{"formula": "TaWGe", "sg": "P3m1", "xc": "DFT-r2SCAN", "bulk modulus B [GPa]": 180}
{"formula": "delta-WN", "xc": "PET-OMAD-S (machine-learned potential)", "bulk modulus B [GPa]": 361, "experiment": "bulk modulus 342 GPa (powder, hydrostatic volume compression)"}
{"formula": "NbV2B6", "sg": "R-3m", "xc": "PET-OMAD-S (machine-learned potential)", "bulk modulus B [GPa]": 253}
{"formula": "zinc-blende GaP", "sg": "F-43m", "case": "-0.8% biaxial strain in the (001) plane", "xc": "DFT-PBEsol", "bulk modulus B [GPa]": 89, "experiment": "unstrained GaP (F-43m): bulk modulus 89.3 GPa"}
{"formula": "ZrTaC2", "sg": "R-3m", "xc": "DFT-PBEsol", "bulk modulus B [GPa]": 289}
{"formula": "IrRhAl2", "sg": "P4/mmm", "xc": "MACE-MPA-0 (machine-learned potential)", "bulk modulus B [GPa]": 230}
{"formula": "Ru2Cu", "sg": "P-3m1", "xc": "DFT-PBEsol", "bulk modulus B [GPa]": 256}
{"formula": "HfTaC2", "sg": "P4/mmm", "case": "m/n superlattice, m = 1, n = 1", "xc": "MACE-MPA-0 (machine-learned potential)", "bulk modulus B [GPa]": 329}